Calculated properties

LDA run on orthorhombic SrCa3Ir2Ag2N2 [Cmmm, orthorhombic] finished: theoretical Eg = 0.00 eV
r2SCAN run on monoclinic BAlSb2 [Cm, monoclinic] finished: DOS within ~0.2 eV of EF = 0.325 states/eV per atom, average band velocity magnitude at EF = 8.053 10⁵ m/s
LDA run on C7H5NO5 [P-1], +0.8% biaxial strain in the (100) plane finished: theoretical Eg = 2.47 eV
r2SCAN run on trigonal SrTaBiO6 [P312, trigonal] finished: theoretical Eg = 1.97 eV
EAM (force field) run on orthorhombic Ag3Cu3Pt [Cmcm, orthorhombic], (100)-plane biaxial strain: +1% finished: volume = 14.4 Å³/atom
r2SCAN+rVV10 run on tetragonal Pt8Cu [I4/mmm, tetragonal] finished: volume = 14.7 Å³/atom
PBEsol run on tetragonal BaTiO3, -2.4% strain applied along the [110] axis (remark: without LO-TO splitting) finished: highest phonon wavenumber at q = 0 (without LO–TO splitting) = 533 cm^-1; vs expt.: unstrained BaTiO3 (P4mm): highest zone-centre phonon 519 cm⁻¹ (polycrystal, Raman)
DD-RSH-CAM run on orthorhombic Cs2Au2HfSe4 [C222, orthorhombic] finished: theoretical Eg = 2.36 eV
MS1 run on A15 Nb3Al [Pm-3n, cubic], under 4.5 GPa pressure finished: volume = 16.8 Å³/atom
r2SCAN run on monoclinic Ba5Mg [C2/m, monoclinic] finished: Debye temperature from elastic wave velocities = 112.3 K
PET-OMat-S (machine-learned potential) run on monoclinic FeGe2 [C2/m, monoclinic] finished: Voigt–Reuss–Hill shear modulus = 75.20 GPa, polycrystalline Young's modulus (Hill) = 188.3 GPa, isotropic Poisson ratio (VRH) = 0.252, longitudinal wave speed cL in a polycrystal = 5.434 km/s, isotropic aggregate VS = 3.128 km/s, Debye temperature from elastic wave velocities = 424.3 K
PBEsol run on GdTlS2 [R-3m] finished: volume = 25.5 Å³/atom
LDA run on tetragonal LaFeSi [P4/nmm, tetragonal], (100)-plane biaxial strain: -1.5% finished: DOS within ~0.2 eV of EF = 0.890 states/eV per atom
HSE06 run on orthorhombic Ba4SrCdN2Bi2 [Cmmm, orthorhombic] finished: theoretical Eg (direct) = 0.373 eV
HSE06 run on tetragonal MnAl2B2 [P4/mbm, tetragonal] (remark: doubtful) finished: ΔEf = 0.05 eV/atom
r2SCAN run on rhombohedral Hf2GaN [R-3m, rhombohedral], -0.5% strain applied along the [11-20] axis finished: unit cell dimension c = 20.76 Å, mass density = 12.01 g/cc, average distance from each atom to its closest neighbor = 2.389 Å, smallest first-neighbour distance of nitrogen = 2.231 Å, maximum first-shell N–neighbour separation r_max = 2.237 Å, mean strain normal to the load axis = 0.132 %
LDA run on CdCu3S3Se [Pmm2] finished: DOS within ~0.2 eV of EF = 0.727 states/eV per atom
r2SCAN+D3(BJ) run on 2H-NbSe2 [P63/mmc], -1% uniaxial strain along [11-20] finished: cell parameter a = 3.459 Å, unit cell dimension c = 12.92 Å, mass density = 6.264 g/cc, average distance from each atom to its closest neighbor = 2.593 Å, smallest first-neighbour distance of selenium = 2.593 Å, maximum first-shell Se–neighbour separation r_max = 2.601 Å; vs expt.: unstrained NbSe2 (2Ha-NbS2 type, P63/mmc): a = 3.444, c = 12.552 Å; unstrained NbSe2 (P63/mmc): density 6.3 g/cm³
PET-OMat-S (machine-learned potential) run on trigonal Ba3MnSb2O6 [P-3m1, trigonal] finished: volume = 18.3 Å³/atom
PBEsol run on orthorhombic TiNiCu4Al2 [Pmmm, orthorhombic], (010)-plane biaxial strain: +2% finished: theoretical Eg = 0.00 eV
PBEsol run on orthorhombic Ag2MgI4 [Cmmm, orthorhombic] (remark: doubtful) finished: hole effective mass (harmonic mean over directions) = 0.372 mₑ
mBJ run on trigonal SiC [P3m1, trigonal], +1% strain applied along the [1-100] axis finished: hole effective mass (harmonic mean over directions) = 0.655 mₑ, 50th-percentile optical transition energy = 8.376 eV; vs expt.: SiC (6H, P63mc): hole mass 1 m_e (p-type, Hall measurements)
PBEsol run on MnCo4Al5 [P4/mmm], +0.75% uniaxial strain along [100] finished: DOS within ~0.2 eV of EF = 0.477 states/eV per atom, spin polarisation near the Fermi level = -20.36 %, maximum spin magnetic moment on a single atom = 1.922 μB, ΔE vs. the undeformed cell = 0.453 meV per atom, uniaxial stress σ (positive in tension) = 1.683 GPa
r2SCAN run on Sn4CGe3 [P3m1] (remark: doubtful) finished: DOS within ~0.2 eV of EF = 0.242 states/eV per atom
PBEsol run on tetragonal Sc5Co4Sb [P4/mmm, tetragonal], non-spin-polarized finished: DOS within ~0.4 eV of EF = 0.581 states/eV per atom, energy relative to the ferromagnetically initialized state = 3.23 meV per Co atom
HSE06 run on triclinic Cu4P3S4 [P-1, triclinic] finished: theoretical Eg (direct) = 2.225 eV
HSE06 run on orthorhombic RbKC2O2 [Cmcm, orthorhombic], +3% strain along the [010] axis, no transverse cell relaxation finished: theoretical Eg (direct) = 3.284 eV, ΔE vs. the undeformed cell = 3.035 meV per atom, uniaxial stress σ (positive in tension) = 1.943 GPa
rev-vdW-DF2 run on hexagonal PbS [P63mc, hexagonal], (0001)-plane biaxial strain: +1% finished: volume = 29.6 Å³/atom; vs expt.: unstrained PbS (Fm-3m): volume 26.06 Å³/atom (250 K, diffraction)
HSE06 run on trigonal Nb4Ta3Mo2 [P-3m1, trigonal], in the Nb4W3Mo2 lattice (remark: doubtful) finished: DOS within ~0.2 eV of EF = 0.811 states/eV per atom
EAM (force field) run on trigonal Cu7Au2 [P-31m, trigonal] (remark: without LO-TO splitting) finished: highest phonon wavenumber at q = 0 (without LO–TO splitting) = 212 cm^-1
rSCAN run on Ga4NAs3 [Cm], at 10 GPa finished: DOS within ~0.2 eV of EF = 0.023 states/eV per atom
mBEEF run on InAlPSb [Pmmm] finished: DOS within ~0.2 eV of EF = 0.477 states/eV per atom